Simulation summary

Formula; Symmetry; Case; Theory; Remark; Result; experiment
TiAl5Mo3Ni3; Cmm2; -; SG4; -; near-Fermi-level density of states (DOS, window half-width ≈ 0.4 eV) 0.665 states/eV per atom; -
CrAs2; C2/m; +3% strain applied along the [001] axis; PBEsol+DMFT; -; "largest long-lived d-shell local moment in the paramagnetic state 0.389 μ_B; max. d-shell μ_inst 2.006 μ_B; quasiparticle mass renormalization 1.363"; -
BaCaIrAgN; Imma; -; DFT-HSE06; -; ΔHf -0.4 eV/atom; -
RbNa2H3; Immm; -; DFT (LDA); -; static relative permittivity 9; -
ordered HfIn0.5Al0.5; I-4m2; -; DFT-r2SCAN; -; "phonon contribution to the basal-plane electrical resistivity at 300 K 31.80 μΩ cm; phonon-induced electrical resistivity in the c direction at 300 K 21.74 μΩ cm; electron-phonon coupling strength λ 0.187; conduction-electron mean free path at 300 K 11.47 nm"; -
VCr3W2; Amm2; -; DFT-PBEsol; -; "polycrystalline longitudinal elastic wave velocity vl 5.965 km/s; polycrystalline transverse sound velocity 3.097 km/s; Debye temperature from elastic constants 439.1 K"; -
YTaO4; I41/amd; -; DFT-r2SCAN; -; electron effective mass 0.63 m_e; -
delta-LiAlO2; -; -; evGW0@r²SCAN; -; computed electronic band gap 9.6 eV; -
CaAl2SnO6; R3; -; MACE-MPA-0 (machine-learned potential); -; "Voigt–Reuss–Hill shear modulus 84.02 GPa; Hill-averaged Young's modulus 214.0 GPa; C11 325.4 GPa; C12 139.2 GPa; C13 68.77 GPa; C33 246.0 GPa"; -
CsAlO2; I41/amd; -; rVV10; -; V/N 17 A^3/atom; CsAlO2 (Fd-3m): volume 16.60 Å³/atom (diffraction)
Rb4Pd2Se3S; Cm; -; DFT-r2SCAN; doubtful; electron effective mass 0.68 m_e; -
A15 Nb3Ge; Pm-3n; +1.5% uniaxial strain along [001]; DFT-HSE06; -; near-Fermi-level density of states (DOS, window half-width ≈ 0.2 eV) 0.893 states/eV per atom; -